According to r2SCAN meta-GGA, the point defect C_{i}^0 in H2TiZr in #47 (32-atom simulation cell, with respect to the elemental phases) has an energy of formation of -0.57 eV.
At the PBE+rVV10L level, AsFe2I in #99 shows a DOS within ~0.2 eV of E_F of 0.572 states/eV per atom, an average band velocity magnitude at E_F of 3.115 10⁵ m/s, a spin polarisation in the vicinity of the Fermi level of -8.26 % and a maximum local spin moment of 2.284 μ_B.
According to DFT (PBEsol), the (010) surface of Ni2GeSi in Pmc21 (16.8 Å film) (remark: doubtful: it includes the strain energy of another functional's geometry) has a surface energy σ of 2.43 J/m^2.
According to HSE06 hybrid DFT, CdS2Zn in #160 has a calculated bandgap of 2.49 eV.
At the PET-OMat-S+D3(BJ) (machine-learned potential) level, a neutral Mn vacancy in CdMnS2 in R3m (28-atom cell, from the pure elements) shows an energy of formation of 2.11 eV.
At the SevenNet-0 (machine-learned potential) level, a (100)-oriented surface of BiNaY in #139 (4.8-Å-thick slab) shows a surface energy σ of 0.38 J/m^2.
According to HSE06@PBE, a freestanding sheet of Janus SSeSn (N = 5 layers) has a calculated bandgap of 0.88 eV. Measurements on SSeSn (alloy, P-3m1) find a band gap of 1.59 eV (nanostructure, diffuse reflectance).
According to DFT (PBEsol), the point defect B_{C} in AlCMn3 in #221 (dopant: B, 12.5%) has a lattice parameter a of 3.768 Å, a ⟨d⟩ from the doped site to its 6 NNs of 1.922 Å and a ΔV/V (per-atom volumes) of 0.801 %.
At the optB88-vdW level, a freestanding sheet of CdH2O2 in #164 (1-layer slab) shows a cleavage energy of 0.60 J/m^2.
According to PBE+D3(BJ), a sheet of HfZr3Se8 in P-3m1 (3 layers) (remark: doubtful: the gap is so narrow that the bands may be inverted) has an average electron effective mass of 0.34 m0.
According to DFT (PBEsol), a neutral In-on-Ti antisite in Ti2InN3 in P-3m1 (24-atom cell) has an average outward movement of the atoms coordinating the defect site of 0.077 Å and a greatest distance moved by any host atom of 0.099 Å.
At the DFT-LDA level, Si2CGe in R3m shows a DOS within ~0.4 eV of E_F of 0.219 states/eV per atom.
According to SevenNet-l3i5 (machine-learned potential), the point defect Al_{In}^0 in Al3InO6 in #146 (40-atom simulation cell, with respect to the elemental phases) has an energy of formation of -3.50 eV.
According to DFT (PBEsol), a (001)-oriented surface of Th2S3-type O3Ti2 in #62 (8.2-Å-thick slab) has a work function of 3.84 eV. In experiments on O3Ti2 (R-3c), the work function is 3.9 eV (single crystal, (10-12) face, UHV cleaved).
At the DFT (PBEsol) level, KNaNbO6Ta in #47 shows an atomic volume of 12.5 Å³/atom.
According to RPBE, In substituting for Sn in SnSi4C5 in P3m1 (1 in 4) has a calculated max. energy gap near E_F of 0.863 eV and a calculated energy of the lowest unoccupied state relative to the highest occupied state of 0.000 eV.
At the DFT (PBEsol) level, C3Ta4 in #160 shows a lattice parameter a of 3.103 Å and a c lattice constant of 30.48 Å.
According to DFT (PBEsol), NbO4W in #65 has an E_form of -2.27 eV atom⁻¹.
At the DFT (PBEsol) level, a (11-20)-oriented surface of InN4ScY2 in #166 (8.4-Å-thick slab) shows an electron affinity χ of 2.85 eV.
At the r2SCAN meta-GGA level, AlCNb2 MAX phase in #194 shows a DOS within ~0.4 eV of E_F of 0.338 states/eV per atom.
At the DFT (PBEsol) level, ilmenite NaO3Sb shows a calculated E_g (direct) of 2.936 eV. Experimentally, it has a band gap of 3.6 eV (ilmenite).
At the MEAM (force field) level, a (111)-oriented surface of β-Co (8.0-Å-thick slab) shows a surface energy σ of 1.92 J/m^2. In experiments on Co (Fm-3m), the mean surface energy is 1.95 J/m² (solid at melting point).
At the DFT-LDA level, the (0001) surface of Cu3Sn in P63/mmc (4.3 Å film) (remark: doubtful: it includes the strain energy of another functional's geometry) shows a surface energy σ of 1.29 J/m^2.
At the PBE+D3(BJ) level, a (11-20)-oriented surface of AlGaO3 in #148 (7.4-Å-thick slab) (remark: doubtful: it includes the strain energy of another functional's geometry) shows a surface energy σ of 1.94 J/m^2.
At the HSE03 level, Ge2SnTe3 in #8 shows a calculated E_g (direct) of 0.462 eV.
At the MACE-MPA-0 (machine-learned potential) level, zinc-blende CdO shows a bulk modulus B of 89 GPa. Experiment gives CdO (monteponite, Fm-3m) a bulk modulus of 148 GPa (298 K, isothermal, K' fixed at 4).
According to DFT (PBEsol), the point defect Al_{Ga} in BeGaTa3 in #12 (on 1 of 6 sublattice sites) has a substitutional energy of 0.36 eV.
According to r2SCAN meta-GGA, a (100)-oriented surface of O6Sr2TiZr in #87 (5.6-Å-thick slab) has an ionization energy of 5.65 eV.
According to DFT (PBE), the point defect Cl_{Se} (site 1 of 4) in MoS2Se2W in #156 (dopant: Cl, 25%) has a calculated energy of the lowest unoccupied state relative to the highest occupied state of 0.000 eV.
At the DFT (PBEsol) level, a (11-20)-oriented surface of LaO3Y in #156 (7.6-Å-thick slab) shows a surface energy σ of 1.15 J/m^2.
At the EAM (force field) level, a (001)-oriented surface of FeNi in #51 (17.2-Å-thick slab) shows a surface energy σ of 1.57 J/m^2.
At the DFT (PBEsol) level, a (11-20)-oriented surface of C2NbSi in #160 (4.8-Å-thick slab) shows a surface energy σ of 1.99 J/m^2.